We ran DFT-r2SCAN on tetragonal yttrium dicarbide and found that its calculated band gap is 0.00 eV. Experimentally, it has a band gap of 0 eV (a metal, no gap).
When perovskite KMgF3 (space group Pm-3m) is calculated with DFT-PBEsol, the volume is 12.7 Å³/atom. When it is measured, the volume is 12.67 Å³/atom (diffraction).